First-principles data

[LDA] AlBPN [P3m1]: computed band gap = 1.3 eV
[r²SCAN] AlGa5SbAs5 [#3]: computed band gap = 0.8 eV
[PBE] Al5Ni2 [#166], (11-20) facet, slab thickness = 4.3 Å: computed band gap = 0.0 eV
[PBE] Ir2B3 [C2/m], (100) surface, 5.2 Å film: mean distance to the nearest neighbour = 1.964 Å, distance between the film's outermost nuclei = 3.829 Å, shortest distance between two atoms = 1.789 Å
[r²SCAN] alpha-GeSe [#62], nanosheet, 1-layer slab: electron affinity = 3.3 eV; vs measured: GeSe (Pnma): electron affinity 4.27 eV (ionisation energy less the band gap)
[PBEsol] BiAgKCsBr6 [#216]: formation energy = -1.2 eV per atom
[CHGNet 0.3.0 (machine-learned potential)] SrCo2As2 [I4/mmm], (101) surface, 7.5 Å film: surface energy = 0.7 J/m²
[PBE] hexagonal ZnS: lattice constant a = 3.846 Å, lattice constant c = 6.308 Å; vs measured: a = 3.82, c = 6.238 Å (wurtzite)